{"formula": "WNbCN", "sg": "P3m1", "case": "+1.5% isotropic strain within the (0001) plane", "xc": "MACE-MPA-0 (machine-learned potential)", "V/N [Å^3/atom]": 11}
{"formula": "Nb3MoO6", "sg": "R3", "case": "+0.5% biaxial strain in the (0001) plane", "xc": "DFT-r2SCAN", "V/N [Å^3/atom]": 11}
{"formula": "ReO3-type WO₃", "case": "-2% uniaxial strain parallel to [110]", "xc": "MACE-MPA-0 (machine-learned potential)", "V/N [Å^3/atom]": 14, "measured": "unstrained WO3 (P21/c): volume 13.22 Å³/atom (diffraction)"}
{"formula": "GaBNAs", "sg": "P3m1", "case": "pressure: 1 GPa", "xc": "rev-vdW-DF2", "V/N [Å^3/atom]": 14}